| crystal | space group | system | functional | remark | result | lab value |
|---|---|---|---|---|---|---|
| LiAsSe2 | C2/m | neutral selenium-site vacancy (V_Se) (6-fold site), 32-atom simulation cell, with respect to the elemental phases | DFT-PBE | doubtful: it includes the strain energy of another functional's geometry | ΔEf 0.83 eV | - |
| Ga2In3P3As2 | Cm | - | PET-MAD-S 1.6 (machine-learned potential) | - | volume per atom 24.6 Å³ per atom | - |
| TiTaW2 | Cmm2 | (010) surface, 9.0 Å film | DFT-PBE | - | average DOS within approximately ±0.2 eV of the Fermi level 1.205 states/eV per atom | - |
| cubic perovskite ZnRbF3 | Pm-3m | - | DFT-PBE | - | relative permittivity εr (electronic contribution, averaged over directions) 2.480; polarization-averaged long-wavelength refractive index 1.575; signed birefringence (nε − nω) 0.000 | refractive index 1.508 (powder, at 589 nm, grain immersion) |
| AlGa2P3 | I-4m2 | (100) face, t_film = 5.8 Å | PBE+D3(BJ) | - | E_vac − E_VBM 5.52 eV | - |
| Y2In2AlGa3O12 | R3 | - | DFT-PBEsol | - | volume per atom 11.4 Å³ per atom | - |
| rock-salt HfN | Fm-3m | - | DFT (LDA) | - | Poisson's ratio (Voigt–Reuss–Hill average) 0.255; polycrystalline longitudinal sound velocity 6.189 km/s; transverse elastic wave velocity in the polycrystal 3.547 km/s; Debye temperature from elastic wave velocities 525.3 K | Poisson's ratio 0.25 (cubic), Debye temperature 421 K (calorimetric) |
| In2SeS | Pmn2_1 | neutral sulfur-on-selenium antisite (S_Se), 32-site supercell | HSE06@PBE | doubtful | computed largest energy gap near the Fermi level 1.458 eV; computed energy gap between occupied and unoccupied states 1.458 eV | - |